Calculated properties

BaAu2Si2 (I4/mmm) by optPBE-vdW -> stiffness matrix element C33 119.8 GPa, stiffness matrix element C44 48.14 GPa, Poisson's ratio (Hill) 0.300, polycrystalline longitudinal elastic wave velocity v<sub>l</sub> 3.675 km/s, aggregate shear-wave velocity V<sub>S</sub> 1.966 km/s, Debye temperature derived from elastic moduli 233.3 K
BaNiIn (P63/mmc) by MACE-MPA-0 (machine-learned potential) -> enthalpy of formation -0.1 eV atom⁻¹
orthorhombic Hf<sub>4</sub>PtZn (Cmmm, #65) by MACE-MPA-0 (machine-learned potential) -> bulk modulus B 135 GPa
trigonal Ga<sub>4</sub>NP<sub>2</sub>Sb (P3m1, #156) by HISS -> lowest ω<sub>opt</sub>(Γ) (< 0 if imaginary) 50.00 cm-1
monoclinic AgAl<sub>2</sub>Cu<sub>3</sub>Ni (Cm, #8) by hybrid DFT (HSE06) -> V/N 13 Å3/atom
hexagonal V (P6/mmm, #191) by HSEsol (remark: without LO-TO splitting) -> ω<sub>max</sub>(Γ) 288 cm-1
tetragonal AuLa<sub>2</sub>LiO<sub>2</sub>Te<sub>2</sub> (P-4m2, #115) by r2SCAN+D4 -> m<sub>h</sub>* (harmonic average over directions) 0.430 m0
Ti2SiN (R3m) by DFT-PBEsol -> lowest ω<sub>opt</sub>(Γ) (< 0 if imaginary) 203.1 cm-1, phonon-limited basal-plane resistivity at 300 K 7.803 μΩ-cm, c-axis electron-phonon resistivity at 300 K 52.72 μΩ-cm, λ<sub>ep</sub> 0.223, electron mean free path λ (300 K) 13.22 nm
orthorhombic AgIn (Amm2, #38) by MS-PBEl (remark: doubtful) -> N(E) within ~0.2 eV of E<sub>F</sub> 0.358 states/eV per atom
trigonal AsO<sub>6</sub>SrV (P312, #149) by DFT (r2SCAN) -> CBM effective mass 1.12 m0
AgInTe2 (I-42d), -2.4% biaxial strain in the (100) plane by hybrid DFT (HSE06) -> unit cell dimension c 12.52 Å, density 5.905 g/cm^3, average distance from each atom to its closest neighbor 2.796 Å, smallest first-neighbour distance of indium 2.797 Å, distance from In to its farthest first-shell neighbor 2.800 Å, lattice strain perpendicular to the (100) planes 3.088 % [experiment: unstrained AgInTe2 (chalcopyrite, I-42d): a = 6.43, c = 12.64 Å (polycrystal, X-ray powder diffraction), density 6.12 g/cm³ (X-ray)]
YAgSeS (P3m1), +1% biaxial strain in the (0001) plane, other dimensions held by MS-B86bl -> E<sub>strained</sub> − E<sub>unstrained</sub> 1.801 meV atom⁻¹, average in-plane stress (σ<sub>xx</sub> + σ<sub>yy</sub>)/2 (tensile > 0) 1.263 GPa
Mg3Sc3Pt2 (P-62m) by DFT-PBEsol -> enthalpy of formation -0.7 eV atom⁻¹
β-Sn (I41/amd) by DFT-PBEsol -> V/N 27 Å3/atom [experiment: volume 27.06 Å³/atom (298 K, diffraction)]
rhombohedral BiCd<sub>2</sub>O<sub>6</sub>Sb (R-3, #148) by SevenNet-0 (machine-learned potential) -> stiffness matrix element C44 49.48 GPa, Poisson's ratio (Hill) 0.316, polycrystalline longitudinal elastic wave velocity v<sub>l</sub> 4.911 km/s, aggregate shear-wave velocity V<sub>S</sub> 2.549 km/s, Debye temperature derived from elastic moduli 346.1 K
tetragonal Cu<sub>2</sub>NaSe<sub>4</sub>V (P-42m, #111) by r2SCAN+SOC (remark: doubtful) -> m<sub>h</sub>* (harmonic average over directions) 0.695 m0
hexagonal HfS<sub>2</sub> (P6<sub>3</sub>mc, #186) by vdW-DF3-opt2 -> lowest ω<sub>opt</sub>(Γ) (< 0 if imaginary) 24.89 cm-1
tetragonal AsPd<sub>5</sub>Tl (P4/mmm, #123) by DFT (r2SCAN) -> calculated band gap 0.0 eV
BeZnS2 (I-42d) by SevenNet-l3i5 (machine-learned potential) -> enthalpy of formation -0.9 eV atom⁻¹
Li2HgBr4 (P-42m) by PBEsol+U+D3(BJ)-ATM -> V/N 26 Å3/atom
orthorhombic AlGa<sub>4</sub>P<sub>4</sub>Sb (Imm2, #44), -1% biaxial strain in the (001) plane by DFT (LDA) -> E<sub>strained</sub> − E<sub>unstrained</sub> 1.786 meV atom⁻¹, average in-plane stress (σ<sub>xx</sub> + σ<sub>yy</sub>)/2 (tensile > 0) -1.371 GPa
tetragonal CdMg<sub>2</sub>Te<sub>4</sub>Zn (P-4m2, #115), +3% biaxial strain in the (110) plane by DFT (r2SCAN) -> length of lattice vector a 4.501 Å, unit cell dimension c 13.23 Å, density 4.575 g/cm^3, average distance from each atom to its closest neighbor 2.774 Å, smallest first-neighbour distance of magnesium 2.807 Å, distance from Mg to its farthest first-shell neighbor 2.815 Å
trigonal AgGa<sub>3</sub>Sc<sub>2</sub> (P3m1, #156) by PET-OMat-S (machine-learned potential) -> V/N 19 Å3/atom
TiNiIn5 (P4/mmm) by PET-OMat-S (machine-learned potential) -> bulk modulus B 70 GPa
cubic double perovskite IrNiO<sub>6</sub>Sr<sub>2</sub> by hybrid DFT (HSE06) -> enthalpy of formation -1.8 eV atom⁻¹
hexagonal Se<sub>2</sub>TlY (P6<sub>3</sub>/mmc, #194), +1% biaxial strain in the (0001) plane by DFT-PBEsol -> E<sub>strained</sub> − E<sub>unstrained</sub> 1.327 meV atom⁻¹, average in-plane stress (σ<sub>xx</sub> + σ<sub>yy</sub>)/2 (tensile > 0) 0.757 GPa
hexagonal Hf<sub>5</sub>S<sub>6</sub>Ti (P-62m, #189) by AM05 (remark: doubtful: it includes the strain energy of another functional's geometry) -> energy of mixing ΔE<sub>mix</sub> (reference states: TiS and HfS, both in space group P-6m2) 8.105 meV atom⁻¹
Cd2InPN4 (Pmn21) by DFT (r2SCAN) -> density 6.609 g/cm^3, average distance from each atom to its closest neighbor 1.860 Å, length of lattice vector a 6.474 Å, b 6.011 Å, unit cell dimension c 5.510 Å, ⟨d<sub>NN</sub>⟩ (Cd site, 4-fold coordination) 2.249 Å
tetragonal Al<sub>2</sub>CoNi (P4/mmm, #123) by RPA@PBEsol (remark: doubtful: it includes the strain energy of another functional's geometry) -> enthalpy of formation -0.5 eV atom⁻¹
CrCu3Te4 (P-43m) by DFT (r2SCAN) -> N(E) within ~0.4 eV of E<sub>F</sub> 0.515 states/eV per atom, spin polarization P close to the Fermi level 24.74 %, Γ-point frequency of the computational cell's topmost phonon branch 259.7 cm-1, largest local magnetic moment (spin contribution) 2.586 Bohr magnetons
trigonal Al<sub>5</sub>As<sub>3</sub>InSb<sub>3</sub> (P3m1, #156), -1.5% biaxial strain in the (11-20) plane, other dimensions held by DFT (r2SCAN) -> lowest ω<sub>opt</sub>(Γ) (< 0 if imaginary) 33.90 cm-1
tetragonal ordered In<sub>0.5</sub>Sc<sub>0.5</sub>N (I-42d, #122) by evGW0@r2SCAN -> calculated direct gap E<sub>g</sub>,dir 3.164 eV